Ge (space group P-3m1, trigonal), chromium substitutional, 1 out of 36; r2SCAN50; largest spin moment on one atom: 3.744 μB
NbFeBa2O6 (space group Fm-3m, cubic); LAK (remark: not the ground state); largest spin moment on one atom: 4.159 μB
Mg5VO6 (space group C2/m), (010) surface, 4.5 Å film; DFT-r2SCAN; largest spin moment on one atom: 1.582 μB
Al2GaBAs4 (space group R3m, rhombohedral), neutral aluminum vacancy (site 1 of 2), 32-atom supercell; DFT-PBEsol; largest spin moment on one atom: 0.243 μB
Fe2Sr2Ca3BaO12 (space group P-4, tetragonal); DFT-r2SCAN; largest spin moment on one atom: 2.500 μB
(001) Sn2FeLiO6 surface (space group C2/c, monoclinic), slab thickness = 11.0 Å; LDA+U (remark: not the ground state); largest spin moment on one atom: 4.182 μB
Sn4MnTe5 (space group I4, tetragonal); TM (remark: not the ground state); largest spin moment on one atom: 4.229 μB
V2SrO5 (space group P2_1/m, monoclinic); r2SCAN+D3(BJ)-ATM; largest spin moment on one atom: 0.764 μB
(11-20) Eu2H3Br surface (space group P-3m1, trigonal), slab thickness = 7.9 Å; DFT-HSE06; largest spin moment on one atom: 6.729 μB
Al4SnO7 (space group Pmn2_1, orthorhombic), bismuth replacing tin, 1 out of 4; PBE0 (remark: doubtful: differences from other cells or methods may come from unequal k-meshes, smearings or other settings); largest spin moment on one atom: 0.183 μB
Zr2CuNaF11 (space group P-1, triclinic); DFT-r2SCAN; largest spin moment on one atom: 0.813 μB
(110) Au2MnMg surface (space group P4/mmm, tetragonal), slab thickness = 4.5 Å; mBEEF; largest spin moment on one atom: 4.321 μB
MoEuO4Cl (space group C2/m, monoclinic); DFT-PBEsol; largest spin moment on one atom: 6.095 μB
TaLa2NaO6 (space group R3, rhombohedral), neutral lanthanum vacancy (site 1 of 2), 30-atom supercell; r2SCAN+SOC (remark: doubtful: the cell, or its vacuum, may be too small for this result); largest spin moment on one atom: 0.868 μB
CrInBF6 (space group P1, triclinic); DFT-HSE06; largest spin moment on one atom: 3.672 μB; median energy of the optical transitions: 9.714 eV
high-pressure δ-V2O5, ruthenium replacing vanadium, 1 out of 8; DFT-PBEsol (remark: doubtful: two programs disagree under PBEsol); largest spin moment on one atom: 1.213 μB
CuBi2O4 (space group P4/ncc, tetragonal); DFT-HSE06 (remark: not the ground state); largest spin moment on one atom: 0.712 μB; vs experiment: ordered moment = 0.63 μB (for Cu, very low temperature)
MnS6F2 (space group C2/m, monoclinic), nanosheet, 1 monolayer; rVV10 (remark: not the ground state); largest spin moment on one atom: 4.287 μB
HfCu2Mg2SiO8 (space group C2/m, monoclinic); DFT-HSE06; largest spin moment on one atom: 0.769 μB
IrLuBa2O6 (space group Fm-3m, cubic); DFT-HSE06; largest spin moment on one atom: 1.236 μB
(100) anti-ThCr2Si2-type BiGd2O2 surface, slab thickness = 3.9 Å; DFT-PBEsol; largest spin moment on one atom: 6.800 μB
CsNi2F6 (space group I41/amd), neutral Cs vacancy, 36-atom cell; HSE12s (remark: doubtful: the cells may be in different spin or electronic states, so their differences needn't come from the stated change); largest spin moment on one atom: 1.702 μB
GaMnInF6 (space group P312, trigonal); DFT-PBEsol; largest spin moment on one atom: 4.352 μB
V2BeO6 (space group C2, monoclinic), neutral interstitial vanadium, 36-atom supercell; DFT-HSE06 (remark: doubtful: differences from other cells or methods may come from unequal k-meshes, smearings or other settings); largest spin moment on one atom: 0.859 μB
K2IrBr6 (space group C2/m), (001) surface, 17.8 Å film; DFT-HSE06; largest spin moment on one atom: 0.688 μB
SrCuNiF6 (space group C2); DFT-r2SCAN; largest spin moment on one atom: 1.756 μB
H4FeO2Br2 (space group C2/m, monoclinic), chromium replacing iron, 1 out of 5; DFT-r2SCAN; largest spin moment on one atom: 3.513 μB
(110) CuGdS2 surface (space group P2_1/c, monoclinic), slab thickness = 9.3 Å; HSE12s; largest spin moment on one atom: 7.038 μB
(11-20) MnTlAsI6 surface (space group P312, trigonal), slab thickness = 3.7 Å; GAM; largest spin moment on one atom: 4.391 μB
defect chalcopyrite Ga2MnSe4; vdW-DF-cx; largest spin moment on one atom: 4.403 μB; vs experiment: ordered moment = 4.8 μB (for Mn, neutron powder diffraction at 4.2 and 3 K)
Mn2CuAs2O8 (space group P-1), (001) surface, 18.5 Å film; DFT-HSE06; largest spin moment on one atom: 4.355 μB
Mn2Cl2BrI (space group Cm, monoclinic); SOGGA; largest spin moment on one atom: 4.415 μB